Simulation summary

## W₅Mo₄ [C2/m]
DFT (r2SCAN) results
cell length a: 9.994 Å
lattice parameter b: 3.159 Å
length of lattice vector c: 9.487 Å
crystal density: 15.23 g/cm³
mean nearest-neighbour distance: 2.735 Å
∠(a, c) of the conventional cell: 108.5 °

## Co₂Pd₃Pt₅Cu₆ [P1]
EAM (force field) results
B_0: 163 GPa

## YSc₅S₆ [C2/m], (010) surface plane, 5.5 Å slab
AM05 results
density of states N(E) averaged over approximately E_F ± 0.2 eV: 0.456 states/eV per atom

## Nb₂TiVO₈ [Imm2]
DFT (PBEsol) results
B_0: 214 GPa

## body-centered cubic elemental sodium, (111) surface plane, 9.6 Å slab
PET-MAD-S 1.6 (machine-learned potential) results
surface energy: 0.29 J/m^2
experiment: Na (Im-3m): mean surface energy = 0.234 J/m² (estimated from the liquid's surface energy at the melting point)

## BaPtTeO₆ [P312], (11-20) surface plane, 7.9 Å slab
HISS results
remark: doubtful: the cells may differ in a second way, such as a distortion that only some of them made, so their differences needn't come from the stated change
computed bandgap energy: 2.93 eV

## TaNbGe4 [C2/m]
r2SCAN+SOC results
density of states N(E) averaged over approximately E_F ± 0.4 eV: 0.281 states/eV per atom

## Sc₂ZrPd [P4/mmm], neutral scandium-on-zirconium antisite (ScZr), 32 atoms/cell
DFT (r2SCAN) results
average outward relaxation of the first-neighbor shell around the defect: 0.030 Å
maximum change in position of a host atom: 0.047 Å

## Co₄Pt₃Ni [Immm], (010) surface plane, 5.6 Å slab
HISS results
remark: doubtful: the cells may be in different spin or electronic states, so their differences needn't come from the stated change
work function Φ: 4.69 eV

## NbWO4 [I41md]
TM results
density of states N(E) averaged over approximately E_F ± 0.4 eV: 0.326 states/eV per atom

## Pb4SeTe3 [Pm], neutral Se-on-Te antisite (site 2 of 3), 32-atom cell, from the pure elements
hybrid DFT (HSE06) results
formation enthalpy: -0.20 eV

## Hf₆InAl [P4/mmm], neutral aluminum-on-hafnium antisite (AlHf) (next to 4 Al and 8 Hf), 32 atoms/cell
hybrid DFT (HSE06) results
density of states N(E) averaged over approximately E_F ± 0.4 eV: 0.667 states/eV per atom

## InGa₂Al₅As₈ [Cm], boron on the aluminum site (BAl) (site 1 of 5), 1 out of 10
PET-OMAD-S+D3(BJ) (machine-learned potential) results
substitution energy: 1.79 eV

## BaMnGa₂Ge [P2/m], indium on the germanium site (InGe), 1 out of 6
r2SCAN+rVV10 results
density of states N(E) averaged over approximately E_F ± 0.4 eV: 0.365 states/eV per atom

## Sc2V3O8 [C2/m], N substituting for O (next to 1 Sc and 2 V), 1 in 16
DFT (r2SCAN) results
cell length a: 10.65 Å
lattice parameter b: 5.801 Å
length of lattice vector c: 4.857 Å
⟨d⟩ from the doped site to its 3 NNs: 1.930 Å
relative change in mean atomic volume: -0.213 %

## Ti3Pt2NiSi3 [P3m1], (11-20) surface, 6.1 Å film
DFT (r2SCAN) results
surface energy: 2.33 J/m^2

## RhNi₄ [I4/mmm]
MACE-MPA-0 (machine-learned potential) results
volume: 11.7 Å³/atom

## C₂N₂H₅Cl [Cmc2₁]
r2SCAN+D3(BJ) results
remark: doubtful
harmonic average of the effective mass of holes over crystal directions: 5.546 m_0

## HfRhCuZn [F-43m], (110) surface plane, 6.6 Å slab
DFT (r2SCAN) results
work function Φ: 4.27 eV

## Sr3AlO [Pm-3m], N substituting for O, 1 in 8
MACE-MPA-0 (machine-learned potential) results
substitution energy: 4.14 eV

## Ta4CoSi [P4/mcc], (101) surface, 3.9 Å film
DFT (r2SCAN) results
surface energy: 2.80 J/m^2

## Pb3SnSe4 [P4/mmm]
hybrid DFT (HSE06) results
computed bandgap energy: 0.22 eV

## TiRh₄Zn₂Al [P4/mmm]
hybrid DFT (HSE06) results
density of states N(E) averaged over approximately E_F ± 0.4 eV: 0.192 states/eV per atom

## ZrIBr2 [Amm2], neutral Br vacancy (site 1 of 3), 32-atom cell
rVV10 results
density of states N(E) averaged over approximately E_F ± 0.4 eV: 0.695 states/eV per atom

## LiLa₂AuO₂Se₂ [P-4m2], cadmium on the lithium site (CdLi), 1 out of 4
DFT (r2SCAN) results
computed largest E_g near the Fermi energy: 1.225 eV
computed energy of the lowest unoccupied state relative to the highest occupied state: 0.000 eV

## GeS₂ (germanium disulphide) [I-42d], carbon on the germanium site (CGe), 1 out of 10
AM05 results
computed largest E_g near the Fermi energy: 2.508 eV
computed energy of the lowest unoccupied state relative to the highest occupied state: 2.508 eV
experiment: undoped GeS2 (amorphous, glass): optical gap = 3.2 eV (approximate)

## Ga₃Al₂P₂As₃ [C2], tin on the gallium site (SnGa) (next to 3 As and 1 P), 1 out of 9
hybrid DFT (HSE06) results
remark: doubtful: the cell isn't fully relaxed
substitution energy: 2.03 eV

## Pd₂Au₅Ag₂ [C2/m]
DFT (r2SCAN) results
density of states N(E) averaged over approximately E_F ± 0.2 eV: 0.301 states/eV per atom

## TiMoAlC [P63mc], neutral Mo vacancy, 32-atom cell
optB88-vdW results
density of states N(E) averaged over approximately E_F ± 0.4 eV: 0.462 states/eV per atom

## trirutile WV₂O₆, palladium on the vanadium site (Pd_V), 1 out of 8
DFT (r2SCAN) results
cell length a: 4.648 Å
length of lattice vector c: 8.874 Å
⟨d⟩ from the doped site to its 6 NNs: 2.160 Å
relative change in mean atomic volume: 1.265 %

## HfSnSe₂Te₂ [C2/m], (100) surface plane, 6.2 Å slab
hybrid DFT (HSE06) results
remark: doubtful
work function Φ: 5.66 eV

## fergusonite gadolinium orthoniobate, magnesium on the niobium site (MgNb), 1 out of 4
DFT (PBEsol) results
cell spin magnetic moment: 25 μB
maximum spin magnetic moment on a single atom: 6.820 μB